Crystal & Space group & Case & Functional & Result & experimental value \\
\hline
TaSCl & P31m, No. 157 & - & r2SCAN+rVV10 & total magnetic moment per atom 0.0 Bohr magnetons per atom & - \\
BaMoRe2As3 & Pm & - & PBE & cell volume per atom 23 Å³/atom & - \\
Mn4Ni4As3P & P-43m, No. 215 & - & r2SCAN & formation energy -0.4 eV/atom & - \\
Cs2NaYI6 & Fm-3m, No. 225 & - & G0W0 with spin-orbit coupling & computed bandgap energy 5.3 eV & Cs2NaYI6 (P21/c): optical gap = 3.65 eV (powder, diffuse reflectance) \\
KAuO2 & Immm, No. 71 & compare: structure & RPBE & volume V from the Hammer–Hansen–Nørskov functional (RPBE) 22.39 Å³/atom; energy of formation E_f at the RPBE level -0.743 eV/atom & KAuO2 (Pmmm): volume = 15.75 Å³/atom (diffraction) \\
FeO(OH) & Fdd2, No. 43 & - & r2SCAN+U & largest local moment 3.95 Bohr magnetons; spontaneous magnetization 0.00 T; energy gain of the FM state over the most stable alternative spin configuration -176 meV per magnetic atom & FeO(OH) (goethite, Pnma): ordered moment = 3.8 μB (for Fe), saturation magnetisation = 0.0025 T (weak parasitic ferromagnetism, approximate) \\
orthorhombic CaBr2 & - & - & PBE & total magnetic moment per atom 0.0 Bohr magnetons per atom & - \\
LaAlSi & I4_1md, No. 109 & - & r2SCAN & G 59.5 GPa; tensile modulus 144 GPa & - \\
ScNiBe2 & R-3m & - & PBE & K0 116 GPa & - \\
MgCrO4 & F-43m, No. 216 & without spin polarization & PBE & formation energy -2.1 eV/atom & MgCrO4 (phase not stated): formation enthalpy = -2.3 eV/atom \\
RbAgSe & P63/mmc & - & r2SCAN & formation energy -0.8 eV/atom & - \\
Y2GeIBr & P3m1, No. 156 & - & PBE & formation energy -1.4 eV/atom & - \\
K2(SO3F)(HSO4)·2H2O & Pc, No. 7 & - & r2SCAN+rVV10 & cell volume per atom 12 Å³/atom & - \\
B5H9 & I4mm, No. 107 & - & r2SCAN+D4 & mass per unit volume 0.81 g cm⁻³ & density = 0.76 g/cm³ (tetragonal, single crystal) \\
Ba3Ti2O6(O2) & P1 & - & HSE06 & computed minimum direct energy gap 3.58 eV & - \\
TiNb2S6 & Cm & - & optB86b-vdW & mass per unit volume 4.07 g cm⁻³; ΔE vs. competing phases 87 meV/atom; DOS(EF) 0.79 per eV per atom & - \\